Relaxed structures from a DFT study of interstitial O in InN (P63mc)

They can include metastable forms and reference structures, such as a clean host or a free molecule. Learned potentials proposed many of the starting structures, and made any amorphous part.

A periodic cell (In36N36O), relaxed in r2SCAN with forces of up to 0.36 eV/Å left:
73
Lattice="10.6423 0 0 5.3212 9.2165 0 0 0 11.4437" pbc="T T T"
In 7.064 8.176 0
O 14.961 8.425 1.459
N 7.105 2.059 2.14
N 5.327 5.138 2.138
N 12.432 5.118 2.138
N 10.66 8.208 2.138
N 3.555 2.054 2.156
N 10.639 2.067 2.167
N 8.892 5.127 2.153
N 7.156 8.176 2.171
N 14.179 8.228 2.736
In 1.771 1.017 2.82
In 5.333 1.033 2.839
In 3.562 4.103 2.837
In 7.109 4.111 2.814
In 10.662 4.106 2.843
In 8.913 7.171 2.846
In 5.443 7.121 2.945
In 12.363 7.134 2.868
In 8.866 1.142 2.962
N 1.802 1.044 4.989
N 5.341 1.043 5.007
N 3.572 4.109 5.004
N 7.128 4.119 4.983
N 10.675 4.128 5.01
N 8.92 7.176 5.012
N 12.431 7.181 5.042
N 8.897 1.103 5.134
N 5.403 7.165 5.119
In 14.23 8.218 5.64
In 3.565 2.063 5.703
In 7.088 2.094 5.718
In 10.709 2.093 5.719
In 5.354 5.1 5.707
In 8.895 5.135 5.706
In 12.448 5.134 5.709
In 7.174 8.231 5.707
In 10.67 8.219 5.714
N 3.551 2.052 7.875
N 7.072 2.08 7.872
N 10.689 2.071 7.875
N 5.336 5.082 7.858
N 8.882 5.127 7.878
N 12.43 5.11 7.874
N 7.151 8.225 7.859
N 10.644 8.211 7.879
N 14.201 8.199 7.855
In 8.878 1.072 8.444
In 5.378 7.155 8.416
In 12.41 7.164 8.498
In 1.788 1.03 8.598
In 5.323 1.038 8.572
In 3.561 4.095 8.57
In 7.111 4.109 8.591
In 10.654 4.103 8.582
In 8.883 7.175 8.582
N 8.858 1.085 10.606
N 5.392 7.13 10.565
N 5.325 1.036 10.74
N 3.561 4.099 10.739
N 10.653 4.086 10.749
N 8.874 7.18 10.748
N 12.4 7.157 10.696
N 1.769 1.02 10.769
N 7.108 4.107 10.755
In 14.225 8.197 10.984
In 7.112 2.05 11.409
In 10.612 2.022 11.44
In 3.549 2.052 11.436
In 8.888 5.131 11.429
In 12.427 5.116 11.416
In 5.329 5.153 11.404
In 10.647 8.206 11.417

A periodic cell (In36N36O), relaxed in r2SCAN with forces of up to 0.38 eV/Å left:
73
Lattice="10.6423 0 0 5.3212 9.2165 0 0 0 11.4437" pbc="T T T"
In 7.068 8.186 0.009
N 13.783 8.48 1.937
O 15.304 8.512 1.964
N 7.043 2.138 2.129
N 5.324 5.116 2.141
N 12.451 5.119 2.139
N 10.727 8.207 2.139
N 3.541 2.04 2.156
N 10.653 2.106 2.159
N 8.901 5.134 2.151
N 7.299 8.182 2.16
In 1.748 1.002 2.822
In 5.331 1.034 2.825
In 3.564 4.079 2.84
In 7.121 4.127 2.839
In 10.676 4.122 2.841
In 8.83 1.186 2.851
In 12.44 7.133 2.869
In 9.012 7.168 2.855
In 5.675 7.033 2.961
N 1.786 1.022 4.997
N 5.34 1.031 4.999
N 8.882 1.045 5.005
N 3.572 4.09 5.008
N 7.119 4.118 5.01
N 10.664 4.11 5.009
N 8.909 7.17 5.022
N 12.45 7.161 5.032
N 5.367 7.158 5.066
In 3.56 2.04 5.697
In 7.098 2.068 5.698
In 10.671 2.061 5.691
In 5.335 5.098 5.733
In 8.897 5.129 5.715
In 12.443 5.107 5.707
In 7.152 8.213 5.727
In 10.675 8.208 5.703
In 14.222 8.21 5.683
N 3.55 2.037 7.869
N 7.088 2.064 7.859
N 10.662 2.053 7.854
N 5.324 5.111 7.887
N 8.88 5.122 7.88
N 12.429 5.098 7.864
N 7.11 8.194 7.881
N 10.644 8.201 7.861
N 14.198 8.201 7.855
In 8.874 1.049 8.516
In 5.331 7.168 8.541
In 12.413 7.154 8.506
In 1.775 1.022 8.58
In 5.327 1.025 8.567
In 3.553 4.08 8.572
In 7.107 4.104 8.575
In 10.652 4.092 8.571
In 8.882 7.172 8.576
N 1.77 1.019 10.75
N 5.331 1.027 10.734
N 8.867 1.078 10.671
N 3.558 4.086 10.739
N 7.1 4.124 10.737
N 10.651 4.095 10.736
N 12.383 7.138 10.657
N 5.302 7.18 10.704
N 8.865 7.184 10.737
In 14.14 8.229 11.262
In 3.551 2.039 11.433
In 10.637 2.044 11.436
In 7.099 2.069 11.415
In 5.317 5.144 11.411
In 8.884 5.137 11.422
In 12.427 5.123 11.41
In 10.658 8.19 11.416

A periodic cell (In36N36O, charge +2, atomic moments summing to 1.5 μB), relaxed in r2SCAN with forces of up to 0.32 eV/Å left:
73
Lattice="10.6423 0 0 5.3212 9.2165 0 0 0 11.4437" pbc="T T T"
N 10.749 2.493 1.789
N 3.537 2.056 2.143
N 7.096 2.064 2.14
N 8.838 5.127 2.127
N 12.44 5.139 2.129
N 7.102 8.143 2.139
N 14.186 8.153 2.144
N 5.314 5.11 2.162
N 10.643 8.2 2.165
O 10.639 1.474 2.569
In 5.32 1.042 2.833
In 8.88 7.154 2.843
In 12.411 7.162 2.846
In 3.545 4.098 2.857
In 7.08 4.103 2.862
In 5.319 7.151 2.857
In 2.107 0.8 3.03
In 8.534 0.815 3.021
In 10.64 4.418 2.951
N 5.323 1.033 4.999
N 3.548 4.097 5.013
N 7.093 4.099 5.018
N 10.642 4.099 5.043
N 5.323 7.171 5.016
N 8.876 7.171 5.005
N 12.415 7.173 5.008
N 1.808 1.004 5.108
N 8.838 1.01 5.1
In 10.644 2.036 5.7
In 5.319 5.125 5.714
In 8.842 5.134 5.726
In 12.445 5.136 5.725
In 10.645 8.206 5.709
In 3.587 2.077 5.755
In 7.061 2.077 5.757
In 7.096 8.141 5.76
In 14.195 8.149 5.756
N 3.563 2.06 7.903
N 7.071 2.06 7.905
N 10.638 2.05 7.887
N 5.313 5.12 7.876
N 8.842 5.137 7.874
N 12.43 5.136 7.873
N 7.09 8.164 7.905
N 10.639 8.201 7.873
N 14.189 8.171 7.903
In 1.799 1.004 8.495
In 8.836 1.008 8.508
In 10.636 4.141 8.476
In 5.316 1.017 8.6
In 3.549 4.107 8.581
In 7.078 4.109 8.578
In 5.316 7.151 8.594
In 8.88 7.175 8.583
In 12.4 7.176 8.58
N 1.798 1.014 10.689
N 8.857 1.024 10.704
N 3.547 4.103 10.748
N 7.095 4.107 10.745
N 10.643 4.172 10.651
N 8.877 7.186 10.748
N 12.42 7.189 10.746
N 5.325 1.034 10.767
N 5.324 7.17 10.76
In 10.652 2.089 10.993
In 3.543 2.059 11.409
In 7.103 2.064 11.407
In 5.321 5.122 11.439
In 8.864 5.135 11.393
In 12.423 5.139 11.396
In 7.096 8.197 11.408
In 10.648 8.202 11.435
In 14.198 8.2 11.414

A periodic cell (In36N36O, charge +1, atomic moments summing to 0.7 μB), relaxed in r2SCAN with forces of up to 0.41 eV/Å left:
73
Lattice="10.6423 0 0 5.3212 9.2165 0 0 0 11.4437" pbc="T T T"
In 5.327 5.12 0
N 10.765 2.488 1.868
N 3.526 2.067 2.137
N 7.09 2.068 2.137
N 8.84 5.148 2.125
N 12.462 5.179 2.118
N 7.102 8.158 2.125
N 14.18 8.159 2.13
N 5.324 5.119 2.167
N 10.639 8.214 2.166
In 5.306 1.054 2.832
O 10.596 1.523 2.821
In 3.541 4.115 2.848
In 5.317 7.173 2.844
In 8.872 7.164 2.841
In 12.409 7.174 2.846
In 7.097 4.111 2.856
In 10.661 4.371 2.897
In 2.032 0.843 2.992
In 8.562 0.832 3.003
N 5.32 1.037 4.998
N 3.549 4.102 5.01
N 7.096 4.098 5.018
N 10.646 4.107 5.015
N 5.321 7.18 5.01
N 8.876 7.166 5.006
N 12.411 7.169 5.012
N 1.827 0.997 5.098
N 8.804 0.993 5.106
In 10.636 2.028 5.618
In 3.58 2.076 5.749
In 5.323 5.13 5.702
In 8.861 5.124 5.716
In 12.43 5.126 5.719
In 7.101 8.15 5.75
In 10.642 8.207 5.701
In 7.058 2.074 5.763
In 14.187 8.15 5.759
N 10.637 2.042 7.816
N 3.561 2.059 7.9
N 7.075 2.056 7.914
N 5.317 5.12 7.868
N 8.856 5.125 7.871
N 12.424 5.127 7.873
N 7.093 8.164 7.898
N 10.637 8.201 7.867
N 14.189 8.17 7.908
In 1.776 1.015 8.494
In 8.862 1.018 8.513
In 10.64 4.098 8.496
In 5.314 1.016 8.598
In 3.55 4.106 8.575
In 7.085 4.109 8.575
In 5.319 7.151 8.589
In 8.88 7.166 8.574
In 12.398 7.17 8.572
N 1.801 1.006 10.67
N 8.864 1.018 10.698
N 3.554 4.104 10.743
N 7.099 4.105 10.742
N 10.651 4.132 10.664
N 8.883 7.174 10.738
N 12.412 7.184 10.734
N 5.325 1.031 10.765
N 5.325 7.165 10.755
In 10.66 2.055 11.178
In 3.536 2.055 11.401
In 7.111 2.058 11.403
In 8.88 5.122 11.398
In 12.42 5.133 11.394
In 7.104 8.193 11.396
In 10.646 8.199 11.436
In 14.191 8.195 11.404
